DFT results

Task: estimate the r2SCAN meta-GGA result for TiGeO4 (F-43m) (at 6 GPa).
Answer: calculated smallest direct gap 5.390 eV

Experiment gives unstrained NaCl (NaCl structure, Fm-3m) a band gap of 8.6 eV.
Q: What does DFT (PBEsol) give for rock-salt NaCl (ε = +3% along [111], all other strain components zero)?
A: The calculated smallest direct gap is 4.867 eV.

In the lab, unstrained CuI (F-43m) shows a band gap of 2.95 eV.
Task: estimate the PBE+D3(BJ) result for cuprous iodide (CuI) (P4/nmm, #129) (uniaxially strained by +2% along [110]).
Answer: calculated smallest direct gap 1.468 eV

Task: estimate the DFT-LDA result for germanium carbide (GeC) (R-3m, #166) (external pressure of 3 GPa).
Answer: calculated smallest direct gap 0.637 eV